When ScGaAlInO6 (R3) is calculated with SevenNet-0 (machine-learned potential), the cell volume per atom is 11.8 A^3/atom. When Ti6IrAu (Pm-3) is calculated with LDA, the DOS within ~0.2 eV of E_F is 1.240 states/eV per atom. We ran GGA-PBE on Li2TaNbO6 (R-3) and found that its formation energy is -2.69 eV atom⁻¹. We ran GGA-PBE on Ti4GaAl3 (Pmmm) (biaxial ε_∥ = +1.5%, (010) plane) and found that its lattice parameter along the a axis is 2.867 Å, its lattice parameter b is 5.582 Å, its length of lattice vector c is 8.209 Å, its D_calc is 4.324 g/cm³, its mean nearest-neighbor separation is 2.790 Å and its shortest bond length from Ga to its first coordination sphere is 2.791 Å. We ran PET-OMat-S (machine-learned potential) on LiLaPbP2 (Pmmm) and found that its formation energy is -0.72 eV atom⁻¹. We ran LDA on body-centered cubic Nb and found that its cell volume per atom is 17.0 A^3/atom. In the lab, it shows a volume of 18.07 Å³/atom (diffraction). We ran SCAN on LiBiSn2O6 (R3) and found that its average electron effective mass is 0.84 m_0. We ran AM05 on Al2NP (P3m1) and found that its lowest Γ-point phonon frequency excluding acoustic modes (imaginary reported as negative) is 144.2 1/cm. When CdZn2S3 (P3m1) (biaxial ε_∥ = +0.8%, (0001) plane) is calculated with mBJ, the direction-averaged hole mass m_h (harmonic mean) is 0.809 m_0. We ran GGA-PBEsol on MnZrO3 (R-3) and found that its largest atomic spin magnetic moment is 4.378 μ_B. We ran GGA-PBEsol on antiperovskite Co3GaN and found that its cell volume per atom is 10.1 A^3/atom. We ran GGA-PBEsol on SrLaAlO4 (I4mm) and found that its lattice parameter along the a axis is 3.753 Å, its length of lattice vector c is 12.41 Å, its D_calc is 6.031 g/cm³ and its mean nearest-neighbor separation is 2.075 Å. When SrLaAlO4 (tetragonal, I4/mmm) is measured, the density is 5.93 g/cm³. We ran MACE-MPA-0 (machine-learned potential) on Ta2NbSi6 (C222) and found that its Voigt–Reuss–Hill shear modulus is 154.3 GPa and its VRH Young's modulus is 383.1 GPa. When ZrNbNO3 (P21) is calculated with GGA-PBEsol (remark: without LO-TO splitting), the highest Γ-point phonon frequency is 769 1/cm. We ran r²SCAN on TiO2 (P42/mnm) (at the lattice parameters of SnO2) and found that its computed minimum direct band gap is 1.876 eV. Experiment gives unstrained TiO2 (rutile, P42/mnm) a smallest direct gap of 3.2 eV. When Au2BiSn (P-6m2) is calculated with PET-OMAD-S (machine-learned potential), the cell volume per atom is 23.9 A^3/atom.